Compound & Symmetry & Method & V/N [Å³/atom] & measured \\
\hline
monoclinic Sc4GeAsS2 & P2/m, monoclinic & r²SCAN & 19.3 & - \\
Mg2Ag3Au3 & Immm & r²SCAN & 17.5 & - \\
tetragonal Cs2KUF8 & I-4m2, tetragonal & r2SCAN+U & 20.6 & - \\
cubic KB6 & Pm-3m, cubic & r²SCAN & 10.7 & - \\
triclinic C6H13NO2 & P1, triclinic & r2SCAN+rVV10 & 7.6 & volume = 8.07 Å³/atom (150 K, diffraction) \\
monoclinic Tl2PbCeI8 & P2/m, monoclinic & r2SCAN+rVV10 & 45.2 & - \\
monoclinic Ho2CuB4O10 & P2_1/c, monoclinic & r2SCAN+U & 9.0 & volume = 9.08 Å³/atom (diffraction) \\
tetragonal TiV2Ir9 & P4/mmm, tetragonal & r²SCAN & 14.0 & - \\
hexagonal Y6PdSi2 & P-62m, hexagonal & r²SCAN & 25.6 & - \\
rhombohedral Ca3Au2Al7 & R-3m, rhombohedral & r²SCAN & 20.1 & - \\
orthorhombic UW3O11 & Pmma, orthorhombic & r2SCAN+U & 13.6 & - \\
Ni9Al2Te & P4/mmm & r²SCAN & 11.6 & - \\